Simulation summary

1. La4AlFe3O12 (Im-3m): PBE calculated band gap 0.0 eV
2. 4H-ZnS: PET-OMAD-S (machine-learned potential) average volume per atom 19 Å^3/atom [experimental value: volume = 19.81 Å³/atom (4-layer polytype, diffraction)]
3. Ge3Si3N8 (R-3m, #166), neutral N monovacancy (VN) (next to 3 Ge and 1 Si), 28 atoms per supercell, pure elements as reference: SevenNet-0 (machine-learned potential) defect formation energy 2.6 eV
4. InGaO3 (R-3, #148), (0001) slab, film thickness 4.7 Å: r2SCAN surface energy γ 1.4 J/m2
5. Cr2MoSi6 (C222, #21), Ta replacing Mo (TaMo), 1-in-4 replacement: vdW-DF-cx (remark: doubtful: the moment doesn't fit the electron count, so bands are partly filled on this k-mesh) calculated HOMO-LUMO energy gap ΔEHL 0.000 eV
6. AlGaO3 (R3c, #161): SevenNet-0+D3(BJ) (machine-learned potential) average volume per atom 9 Å^3/atom
7. Ir2NiSi6 (Immm, #71): MACE-MPA-0 (machine-learned potential) formation energy -0.5 eV atom⁻¹
8. GeBi2Te4 (R-3m, #166): LDA calculated largest gap near EF 0.471 eV, calculated HOMO-LUMO energy gap ΔEHL 0.471 eV [experimental value: band gap = 0.18 eV]
9. Al2GaAsSb2 (P3m1, #156), (11-20) slab, film thickness 6.4 Å: PBE surface energy γ 0.5 J/m2
10. KCl, (1 1 0) slab, film thickness 11.3 Å: r2SCAN calculated band gap 5.1 eV [experimental value: bulk KCl (Fm-3m): band gap = 8.7 eV]
11. CuSe (F-43m, #216), (1 1 0) slab, film thickness 3.8 Å: PBEsol mean distance to the closest neighbouring atom 2.263 angstrom, film thickness t from the outermost nuclear positions 2.285 angstrom, shortest interatomic distance d_min 2.263 angstrom
12. NiCu (P-6m2), (11-20) surface, 7.4 Å film: PBEsol WF 4.6 eV
13. GeSb2Se4 (R-3m, #166), (10-11) slab, film thickness 3.5 Å: LDA WF 4.9 eV
14. HfGe2Si3N8 (C2, #5), neutral Ge monovacancy (VGe), 28 atoms per supercell, pure elements as reference: LDA (remark: doubtful: it includes the strain energy of another functional's geometry) defect formation energy 5.5 eV
15. Hf3Ge2SiN8 (C2/m, #12): PBEsol average nearest-neighbor distance around Ge (CN = 4) 2.027 angstrom, average nearest-neighbor distance around Hf (CN = 4) 2.077 angstrom
16. W2NiLi2O8 (P-1, #2), neutral O monovacancy (VO) (next to 2 Li, 1 Ni and 1 W), 26 atoms per supercell, pure elements as reference: MS2 (remark: doubtful: it includes the strain energy of another functional's geometry) defect formation energy 5.4 eV
17. zinc-blende GaAs (F-43m): GLLB-SC calculated band gap 0.6 eV [experimental value: band gap = 1.43 eV (bulk)]
18. MoWTe4 (Pm, #6): PET-OMat-S (machine-learned potential) (remark: doubtful: it includes the strain energy of another functional's geometry) formation energy -0.2 eV atom⁻¹
19. Cd3MgZn2O6 (P31m), (10-10) surface, 5.1 Å film: r2SCAN electron affinity (EA) 4.3 eV
20. Ge2InSbSe5 (P3m1, #156), neutral interstitial Ge (Ge_i), 36 atoms per supercell, pure elements as reference: LDA (remark: doubtful: it includes the strain energy of another functional's geometry) defect formation energy 0.1 eV
21. Ti2HfN3 (P-3m1, #164): PBEsol (remark: without LO-TO splitting) highest-frequency Γ mode without LO–TO splitting 577 cm⁻¹
22. Pb2SSe (R-3m), (11-20) surface, 4.3 Å film: HSE03 calculated minimum vertical band gap 2.313 eV [experimental value: bulk PbS0.5Se0.5 (alloy, Fm-3m): band gap = 0.33 eV (300 K)]
23. cadmoselite (CdSe), (10-10) slab, film thickness 15.2 Å: PBE calculated band gap 1.0 eV [experimental value: bulk CdSe (hexagonal, P63mc): band gap = 1.7 eV]
24. tetradymite-type Sb2SeTe2 (R-3m, #166), two-dimensional structure, 3-layer stack: PBEsol+D3(BJ) electron affinity (EA) 4.5 eV